{"formula": "Mg3Sb2", "sg": "P-3m1", "expt.": "volume = 26.18 Å³/atom (diffraction)", "xc": "DFT (LDA)", "volume [Å³/atom]": 25.4}
{"formula": "trigonal ZrV5CN5", "sg": "No. 156", "case": "(0001) plane strained biaxially by +2%", "xc": "DFT-PBEsol", "volume [Å³/atom]": 9.2}
{"formula": "SnSi5C6", "sg": "C2", "case": "+0.8% biaxial strain in the (100) plane", "xc": "DFT-r2SCAN", "volume [Å³/atom]": 11.3}
{"formula": "trigonal ReMoS2Te2", "sg": "No. 156", "case": "(0001) plane strained biaxially by +2%", "xc": "PBE+D3(BJ)", "volume [Å³/atom]": 20.4}
{"formula": "TaVSe5", "sg": "I4mm", "case": "at 6 GPa", "xc": "DFT-PBE", "volume [Å³/atom]": 25.2}
{"formula": "wurtzite cadmium(II) selenide", "sg": "No. 186", "case": "at p = 4 GPa", "expt.": "CdSe (P63mc) at ambient pressure: volume = 28.05 Å³/atom (diffraction)", "xc": "DFT (LDA)", "volume [Å³/atom]": 25.7}
{"formula": "tetragonal lithium indium ditelluride", "sg": "No. 115", "xc": "PET-OMat-S (machine-learned potential)", "volume [Å³/atom]": 33.9}
{"formula": "alpha-cristobalite SiO2", "sg": "P41212", "expt.": "volume = 14.40 Å³/atom (338 K, diffraction)", "xc": "MACE-MPA-0+D3(BJ) (machine-learned potential)", "volume [Å³/atom]": 14.0}
{"formula": "monoclinic ordered Ta0.25Nb0.75As0.5P0.5", "sg": "No. 8", "case": "uniaxial strain ε = -2.4% along [010]", "xc": "PET-OMat-S (machine-learned potential)", "volume [Å³/atom]": 16.8}
{"formula": "monoclinic ordered Hf0.5Zr0.5Se2", "sg": "No. 12", "case": "(100) plane strained biaxially by +0.5%", "xc": "r2SCAN+rVV10", "volume [Å³/atom]": 25.6}
{"formula": "rhombohedral BiAlSe2Te", "sg": "No. 160", "xc": "PET-MAD-S 1.6+D3(BJ) (machine-learned potential)", "volume [Å³/atom]": 26.8}
{"formula": "rhombohedral BaTiO3", "sg": "R3m", "expt.": "volume = 12.84 Å³/atom (diffraction)", "xc": "CHGNet 0.3.0+D3(BJ) (machine-learned potential)", "volume [Å³/atom]": 13.1}